DFT results

formula & space group & case & theory & remark & result & lab value \\
\hline
L10 NiPt & - & - & PBEsol & - & density of states within about 0.2 eV of the Fermi energy 1.516 states/eV per atom; average Fermi velocity 3.219 10⁵ m/s; spin polarization near the Fermi level -45.14 %; maximum site-projected spin moment 0.683 μB & Ni0.5Pt0.5 (alloy, Fm-3m): ordered moment = 0.28 μB (for Ni, magnetic diffuse neutron scattering) \\
(11$\bar{2}$0) PtSeTe surface & P3m1, No. 156 & 3.9 Å thick & rev-vdW-DF2 & - & density of states within about 0.2 eV of the Fermi energy 0.477 states/eV per atom & - \\
(11$\bar{2}$0) La$_{2}$Au$_{2}$SnAs surface & P$\bar{6}$m2, No. 187 & 9.4 Å thick & PBEsol & doubtful & density of states within about 0.2 eV of the Fermi energy 0.339 states/eV per atom & - \\
(1 0 0) Ni$_{2}$CuSn surface & Ama2, No. 40 & 4.2 Å thick & PBEsol & doubtful & density of states within about 0.2 eV of the Fermi energy 0.627 states/eV per atom & - \\
(11$\bar{2}$0) ordered TaAs$_{0.5}$P$_{0.5}$ surface & P$\bar{6}$m2, No. 187 & 5.0 Å thick & AM05 & - & density of states within about 0.2 eV of the Fermi energy 0.547 states/eV per atom & - \\
(11$\bar{2}$0) Si$_{2}$CGe surface & P3m1, No. 156 & 5.1 Å thick & LDA & - & density of states within about 0.2 eV of the Fermi energy 0.424 states/eV per atom & - \\
alpha-titanous chloride & - & 2D form, 2L & LDA & - & density of states within about 0.2 eV of the Fermi energy 0.678 states/eV per atom; spin polarization near the Fermi level 98.49 %; maximum site-projected spin moment 0.735 μB & - \\
(1 0 0) Fe$_{6}$AlAsN$_{2}$ surface & I$\bar{4}$2m, No. 121 & 7.8 Å thick & PBE & - & density of states within about 0.2 eV of the Fermi energy 0.945 states/eV per atom; spin polarization near the Fermi level -29.66 %; maximum site-projected spin moment 1.823 μB & - \\
TiSnS$_{4}$ & C2/m, No. 12 & - & LDA & - & density of states within about 0.2 eV of the Fermi energy 0.202 states/eV per atom & - \\
(0 0 1) iron monoboride surface & Pnma, No. 62 & 5.9 Å thick & PBEsol & - & density of states within about 0.2 eV of the Fermi energy 0.606 states/eV per atom; spin polarization near the Fermi level -51.17 %; maximum site-projected spin moment 1.906 μB & - \\
TiNbSi4 & F222 & - & r2SCAN+rVV10 & - & density of states within about 0.2 eV of the Fermi energy 0.247 states/eV per atom & - \\
(10$\bar{1}$0) C14 TaCo$_{2}$ surface & - & 12.2 Å thick & PBEsol & - & density of states within about 0.2 eV of the Fermi energy 1.384 states/eV per atom & - \\
L10 MnGa & P4/mmm & - & r2SCAN & - & density of states within about 0.2 eV of the Fermi energy 0.487 states/eV per atom; average Fermi velocity 5.296 10⁵ m/s; spin polarization near the Fermi level -23.30 %; maximum site-projected spin moment 2.962 μB & - \\
HfZrSi2 & - & (010) film, about 11 Å thick (on the ordered crystal's own axes) & PBE & - & density of states within about 0.2 eV of the Fermi energy 0.667 states/eV per atom & - \\
FeB-type TiSi & Pnma & (100) surface, 12.9 Å film & PBEsol & - & density of states within about 0.2 eV of the Fermi energy 0.537 states/eV per atom & - \\
(11$\bar{2}$0) ordered Hf$_{0.5}$Zr$_{0.5}$Se$_{2}$ surface & R$\bar{3}$m, No. 166 & 9.9 Å thick & PBE & - & density of states within about 0.2 eV of the Fermi energy 0.152 states/eV per atom & - \\
(0 1 0) IrPtGeSi surface & Pmc2$_{1}$, No. 26 & 18.2 Å thick & r2SCAN+SOC & - & density of states within about 0.2 eV of the Fermi energy 0.171 states/eV per atom & - \\
bcc Fe & Im-3m & - & WC & - & density of states within about 0.2 eV of the Fermi energy 0.969 states/eV per atom; average Fermi velocity 4.030 10⁵ m/s; spin polarization near the Fermi level 46.40 %; maximum site-projected spin moment 2.188 μB & ordered moment = 2.2 μB (bcc, for Fe, 0 K, neutron diffraction) \\
LiTiO$_{2}$ & P4/mmm, No. 123 & - & LDA & - & density of states within about 0.2 eV of the Fermi energy 0.289 states/eV per atom; average Fermi velocity 5.405 10⁵ m/s & - \\
(1 0 0) ThMn$_{2}$Ge$_{2}$ surface & I4/mmm, No. 139 & 4.0 Å thick & PBEsol & - & density of states within about 0.2 eV of the Fermi energy 1.029 states/eV per atom; spin polarization near the Fermi level -38.73 %; maximum site-projected spin moment 2.200 μB & - \\
(11$\bar{2}$0) BaSn$_{5}$ surface & P6/mmm, No. 191 & 8.0 Å thick & LDA & doubtful & density of states within about 0.2 eV of the Fermi energy 0.709 states/eV per atom & - \\
(1 0 0) TaMo surface & Cmmm, No. 65 & 9.7 Å thick & PBE & - & density of states within about 0.2 eV of the Fermi energy 1.277 states/eV per atom & - \\
Au$_{4}$Ag & R$\bar{3}$m, No. 166 & - & PBE & - & density of states within about 0.2 eV of the Fermi energy 0.283 states/eV per atom & - \\
(11$\bar{2}$0) PtCuAl$_{4}$ surface & R$\bar{3}$m, No. 166 & 6.2 Å thick & PBEsol & doubtful & density of states within about 0.2 eV of the Fermi energy 0.421 states/eV per atom & - \\
FeCoPd2 & Pmmm & (110) surface, 6.6 Å film & PBE & - & density of states within about 0.2 eV of the Fermi energy 0.993 states/eV per atom; spin polarization near the Fermi level -77.64 %; maximum site-projected spin moment 3.155 μB & - \\
(1 1 0) half-Heusler MgCuSn surface & - & 6.5 Å thick & PBEsol & doubtful & density of states within about 0.2 eV of the Fermi energy 0.417 states/eV per atom & - \\
Sc2O3 & - & (0001) film, about 7 Å thick, with S for the outermost O & LDA & - & density of states within about 0.2 eV of the Fermi energy 0.232 states/eV per atom & - \\
TiS2 & P-3m1 & sheet, 3 layers & WC & doubtful & density of states within about 0.2 eV of the Fermi energy 0.160 states/eV per atom & - \\
(10$\bar{1}$1) SrAl$_{2}$Si$_{2}$ surface & P$\bar{3}$m1, No. 164 & 13.1 Å thick & PBE+D3 & doubtful & density of states within about 0.2 eV of the Fermi energy 0.062 states/eV per atom & - \\
(11$\bar{2}$0) HfWN$_{2}$ surface & P$\bar{6}$m2, No. 187 & 4.4 Å thick & LDA & - & density of states within about 0.2 eV of the Fermi energy 0.765 states/eV per atom & - \\
(0 0 1) Li$_{2}$Pt$_{3}$B surface & P4$_{3}$32, No. 212 & 5.1 Å thick & PBEsol & - & density of states within about 0.2 eV of the Fermi energy 0.322 states/eV per atom & - \\
indium monoantimonide & - & thin (100)-oriented layer, ca. 12 Å thick, outermost antimony exchanged for phosphorus & r2SCAN & - & density of states within about 0.2 eV of the Fermi energy 0.417 states/eV per atom & - \\